Crystal	Symmetry	Functional	Electrical resistivity at 300 K [uOhm cm]	expt.
LaNi2P2	I4/mmm	DFT-PBEsol	23.1	resistivity 152 μΩ cm (polycrystal, 300 K, four-probe ac)